Computed values

PBEsol gives AuAg2S2 in I4/mmm a density of states within about 0.4 eV of the Fermi level of 0.203 states/eV per atom.

GW (G0W0@r2SCAN) predicts that CdCaO2 in P4/mmm, no. 123 (3/3 SL) has a calculated band gap of 2.07 eV. In the lab, Cd0.5Ca0.5O (alloy, Fm-3m) shows an optical gap of 2.83 eV.

PBEsol gives CrMnAsP in Pm (1 + 1 superlattice) an energy of formation of -0.44 eV per atom.

r2SCAN predicts that an isolated sheet of GeP (two monolayers stacked with a 180° twist, phosphorus above germanium) has an electron affinity of 4.57 eV.

PBEsol predicts that Al3Pt2 in P-3m1, no. 164 has a density of states within about 0.4 eV of the Fermi level of 0.184 states/eV per atom.

LDA predicts that AuSF in C2/m, no. 12 has a density of states within about 0.4 eV of the Fermi level of 0.512 states/eV per atom.

PET-OMat-S (machine-learned potential) predicts that CdCo2Nd in Pmma, no. 51 has an energy of formation of -0.14 eV per atom.

LAK predicts that Ag4Si2TeSSe4 in Cm, no. 8 (1/1 SL) has a calculated band gap of 1.44 eV.

HSE06 gives RuPS in P21/c, no. 14 a mean distance from S to its 4 nearest neighbours of 2.279 Å.

HSE06 predicts that CdSSe2 in C2/m, no. 12 (remark: doubtful) has a calculated band gap of 0.29 eV.

PBEsol gives TiZrSi2 in Pmmm, no. 47 an energy of formation of -0.60 eV per atom.

r2SCAN predicts that Ni2BC in Amm2 (3 + 3 superlattice) has a density of 7.191 g/cm³, a mean distance to the nearest neighbour of 1.782 Å, a lattice constant a of 8.433 Å, a lattice constant b of 3.238 Å, a lattice constant c of 7.113 Å and a mean distance from B to its 2 nearest neighbours of 1.716 Å.